Computed values

When Al substituting for Sn in Heusler TiFe2Sn [Fm-3m] (12.5% Al) is calculated with PBEsol, the lattice constant a is 5.944 Å, the mean distance from the doped site to its 8 nearest neighbours is 2.520 Å and the change in volume per atom is -1.201 %.
When RbLaS2 [R-3m] is calculated with PBEsol, the lattice constant a is 4.267 Å and the lattice constant c is 22.62 Å. In the lab, it shows a = 4.296 Å (X-ray diffraction).
When monoclinic Bi3SbSeTe5 [Cm] is calculated with LDA, the lattice constant a is 19.74 Å, the lattice constant b is 4.277 Å, the lattice constant c is 7.416 Å, the density is 7.835 g/cm³, the mean distance to the nearest neighbour is 2.986 Å and the β of the conventional cell is 97.19 °.
When rhombohedral ordered KTa0.5Nb0.5O3 [R3m] is calculated with PBEsol, the lattice constant a is 5.644 Å, the lattice constant c is 13.84 Å, the density is 5.845 g/cm³, the mean distance to the nearest neighbour is 2.095 Å and the mean distance from K to its 12 nearest neighbours is 2.824 Å.
When a Ga substitutional on Zn (site 3 of 3) in trigonal ordered Cd0.25Zn0.75O [P3m1] (16.7% Ga doping, +0.75% biaxial strain in the (0001) plane) is calculated with PBEsol, the lattice constant a is 3.318 Å, the lattice constant c is 10.95 Å, the mean distance from the doped site to its 4 nearest neighbours is 1.949 Å and the change in volume per atom is 0.974 %.
We ran PBEsol on cubic BaNbO6SrZr [F-43m] and found that its lattice constant a is 8.206 Å.
We ran PBEsol on a Nb substitutional on Ti in orthorhombic ordered TiSi0.5Ge0.5O4 [Immm] (on 1 of 6 sublattice sites) and found that its lattice constant a is 5.699 Å, its lattice constant b is 6.360 Å, its lattice constant c is 6.366 Å, its mean distance from the doped site to its 6 nearest neighbours is 1.972 Å and its change in volume per atom is 1.229 %.
When Rb2PbCl6 [Fm-3m] is calculated with r2SCAN, the lattice constant a is 10.28 Å. In experiments on it, a = 10.22 Å (K2PtCl6 type (J1_1)).
We ran PBEsol on a Ge substitutional on Si (site 1 of 2) in monoclinic lanthanum platinum gold silicide La2Pt3AuSi4 [C2] (on 1 of 12 sublattice sites) and found that its lattice constant a is 6.122 Å, its lattice constant b is 9.963 Å, its lattice constant c is 6.122 Å, its mean distance from the doped site to its 4 nearest neighbours is 2.503 Å and its change in volume per atom is 0.540 %.
When trigonal lanthanum oxyselenide (La2O2Se) [P-3m1] is calculated with PBE, the lattice constant a is 4.098 Å and the lattice constant c is 7.183 Å. As measured, it has a = 4.07, c = 7.124 Å (hexagonal La2O3 type).
We ran rev-vdW-DF2 on Bi substituting for Te in NbWS3Te [P3m1] (under +0.8% of biaxial strain in the (0001) plane (on the ordered crystal's own axes), 1 in 4) and found that its lattice constant a is 3.338 Å, its lattice constant c is 12.55 Å, its mean distance from the doped site to its 3 nearest neighbours is 2.961 Å and its change in volume per atom is 0.193 %.
We ran r2SCAN on a Zr substitutional on Hf in hexagonal hafnium molybdenum nitride HfMoN2 [P-6m2] (doped with 25% zirconium) and found that its lattice constant a is 2.952 Å, its lattice constant c is 5.814 Å, its mean distance from the doped site to its 6 nearest neighbours is 2.333 Å and its change in volume per atom is 0.581 %.